r2SCAN+U run on Ni2F5 in P-1 finished: net magnetization = 0.43 μB per atom
r2SCAN+D4 run on CPNBr2 in Pnma finished: net magnetization = 0.00 μB per atom
DFT-r2SCAN run on Ti2Al2O7 in C2/m finished: formation enthalpy = -3.29 eV per atom
r2SCAN+rVV10 run on TlLi2K4P3 in Fmm2 finished: crystallographic density Dx = 2.85 g/cm³, cohesive energy Ec = 2.46 eV per atom
DFT-r2SCAN run on MgGeTeO6 in P312 finished: calculated band gap Eg = 3.52 eV
DFT-HSE06 run on IrBiSe in R3 finished: calculated band gap Eg = 1.20 eV
DFT-r2SCAN run on CdCa2TeO6 in P21/c finished: calculated lowest direct bandgap = 2.79 eV; vs lab value: band gap = 3.9 eV (powder, diffuse reflectance)
r2SCAN+rVV10 run on InCs2AsBr6 in Fm-3m finished: formation enthalpy = -1.22 eV per atom
r2SCAN+U run on ZrVF6 in Fm-3m finished: formation enthalpy = -3.66 eV per atom
DFT-r2SCAN run on chromium germanium carbide MAX phase finished: net magnetization = 0.00 μB per atom
r2SCAN+rVV10 run on copper silver selenide (AgCuSe) in C2/m finished: formation enthalpy = -0.12 eV per atom
DFT-HSE06 run on thallium indium disulfide (TlInS2) in R-3m finished: calculated lowest direct bandgap = 1.93 eV; vs lab value: TlInS2 (layered, C2/c): smallest direct gap = 2.58 eV (10 K, absorption and reflection spectroscopy)